First-principles data

rSCAN run on ordered Zr0.5Ti0.5NiSi2 in Pm, (010) plane strained biaxially by +1.5% finished: calculated band gap = 0.0 eV
PBEsol run on O3PbZr in Amm2, P = 6 GPa finished: lattice constant a = 4.063 Å, lattice constant b = 5.807 Å, lattice constant c = 5.884 Å, density = 8.287 g/cm³, mean distance to the nearest neighbour = 2.079 Å, shortest distance from Zr to its first shell of neighbours = 1.997 Å [experiment: O3PbZr (Pbam) at ambient pressure: density 8.3 g/cm³; O3PbZr (Amm2): a = 4.134, b = 5.89, c = 5.897 Å (diffraction, on the paper's own axes)]
PET-OMAD-S (machine-learned potential) run on Pb4S5Sn in Immm finished: lowest optical phonon at the zone centre (negative if imaginary) = -70.27 cm⁻¹
PBE run on ordered Ge0.2Si0.8C in R3m, with the lattice vectors of SnSi4C5 finished: calculated smallest direct gap = 3.051 eV
PW91 run on Ag in Fm-3m finished: density of states within about 0.2 eV of the Fermi level = 0.258 states/eV per atom, mean Fermi velocity = 14.48 10⁵ m/s
SevenNet-l3i5 (machine-learned potential) run on CuInSn2 in Pmma finished: formation energy = 0.1 eV/atom
PBEsol run on AlIn2O6Sc in P4/mmm (remark: without LO-TO splitting) finished: highest zone-center phonon = 828 cm-1
PBE run on PbZnSe2 in R-3m finished: volume = 24 Å³/atom
r2SCAN+D3(BJ) run on MoNbS3Se in P3m1, P = 6 GPa finished: volume = 18 Å³/atom
r²SCAN run on AsGa3PSb in Imm2 (remark: doubtful: the result may have an error that comes from the set-up or the analysis) finished: shear modulus (Hill average) = 36.85 GPa, Young's modulus (Hill average) = 93.72 GPa, Poisson's ratio (Hill average) = 0.272, Vickers hardness (empirical estimate) = 5.564 GPa, longitudinal speed of sound in a polycrystal = 4.809 km/s, transverse speed of sound in a polycrystal = 2.692 km/s
PBE run on O4TiV in P2_1/m, -4.5% biaxial strain in (100), no Poisson relaxation finished: largest spin moment on one atom = 0.933 μB, energy relative to the unstrained cell = 32.77 meV/atom, mean in-plane stress, positive in tension = -6.633 GPa
PET-OMat-S (machine-learned potential) run on ordered CaMg0.5Zn0.5NI in Cmm2 finished: lowest optical phonon at the zone centre (negative if imaginary) = 51.79 cm⁻¹
PBEsol run on naquite (FeSi), (111) plane strained biaxially by +2% finished: lattice constant a = 4.466 Å, density = 6.262 g/cm³, mean distance to the nearest neighbour = 2.286 Å, shortest distance from Fe to its first shell of neighbours = 2.253 Å, longest distance from Fe to its first shell of neighbours = 2.771 Å, strain normal to the (111) plane = -1.085 % [experiment: unstrained FeSi (B20, P213): a = 4.489 Å (298 K); unstrained FeSi (cubic, P213): density 6.1 g/cm³ (298 K)]
PBEsol run on Ge3HfNi6Si3 in P-6m2, (0001) plane strained biaxially by -1.5% finished: lattice constant a = 4.891 Å, lattice constant c = 7.725 Å, density = 8.640 g/cm³, mean distance to the nearest neighbour = 2.408 Å, shortest distance from Si to its first shell of neighbours = 2.368 Å, longest distance from Si to its first shell of neighbours = 2.642 Å
PET-OMat-S (machine-learned potential) run on spinel Ga2MnO4 finished: volume = 11 Å³/atom
SCAN run on C2Ge5Pb in P3m1 (remark: doubtful: the k-mesh, or the interpolation on it, may be too coarse) finished: density of states within about 0.2 eV of the Fermi level = 0.201 states/eV per atom
PBE+D3 run on half-Heusler AuMgSn in F-43m, +2.4% uniaxial deformation along [110] finished: density of states within about 0.2 eV of the Fermi level = 0.333 states/eV per atom, mean Fermi velocity = 10.14 10⁵ m/s, energy relative to the unstrained cell = 3.698 meV/atom, uniaxial stress, positive in tension = 2.018 GPa
PBE run on rutile HfO2 finished: elastic constant C33 = 466.5 GPa, elastic constant C44 = 104.2 GPa, Poisson's ratio (Hill average) = 0.289, longitudinal speed of sound in a polycrystal = 6.196 km/s, transverse speed of sound in a polycrystal = 3.373 km/s, elastic Debye temperature = 480.2 K [experiment: HfO2 (P21/c): Debye temperature 484 K (polycrystal, from elastic constants, from sonic-resonance elastic moduli); HfO2 (phase not stated): Poisson's ratio 0.25 (bulk value)]
LDA run on CdSe2Sn in P-6m2 finished: lowest optical phonon at the zone centre (negative if imaginary) = 43.78 cm⁻¹
AM05 run on Ga2AlPAs2 in P3m1 finished: electron effective mass = 0.07 m_e
SCAN run on GeO4Sn2Zn in Cm, P = 2 GPa finished: hole mass (harmonic mean over directions) = 2.112 m_e
PBEsol run on BiNaS2 in R-3m, (0001) plane strained biaxially by +0.8% finished: electron effective mass = 0.24 m_e
PBEsol run on ordered Mg0.5Cd0.5Se0.25Te0.75 in Fmm2, +2.4% biaxial strain in (001), no Poisson relaxation finished: lowest optical phonon at the zone centre (negative if imaginary) = 46.03 cm⁻¹
PBEsol run on MoN2Nb in P-6m2, P = 5 GPa finished: density of states within about 0.2 eV of the Fermi level = 0.370 states/eV per atom
MACE-MPA-0 (machine-learned potential) run on C2NbSi in P3m1 finished: shear modulus (Hill average) = 46.45 GPa, Young's modulus (Hill average) = 125.1 GPa, elastic constant C11 = 237.6 GPa, elastic constant C12 = 103.3 GPa, elastic constant C13 = 112.0 GPa, elastic constant C33 = 141.5 GPa
PBE run on ordered Ga0.5Al0.5Sb in Cm, (001) plane strained biaxially by -2% finished: longest distance from Al to its first shell of neighbours = 2.939 Å, strain normal to the (001) plane = 1.553 %
PET-OMat-S (machine-learned potential) run on Fe2NiPt in P3m1 finished: lowest optical phonon at the zone centre (negative if imaginary) = -67.46 cm⁻¹
r²SCAN run on MoSe4Ta, nanosheet, uniaxial strain ε_yy = +2%, y in-plane and ⊥ shortest lattice vector finished: work function = 5.6 eV
PBE run on In5GaS6, sheet, on the lattice of In5GaSe6 (remark: doubtful) finished: electron affinity = 4.9 eV
PBE run on ordered W0.5Mo0.5O2 in Cmmm, -1.5% uniaxial deformation along [010] finished: longest distance from W to its first shell of neighbours = 2.027 Å, mean transverse strain = 0.267 %
r²SCAN run on GeHf2O8Ti in Cm, (001) plane strained biaxially by +0.5% finished: longest distance from O to its first shell of neighbours = 2.232 Å, strain normal to the (001) plane = -0.373 %
CHGNet 0.3.0 (machine-learned potential) run on CsCl-type AuLi finished: volume = 15 Å³/atom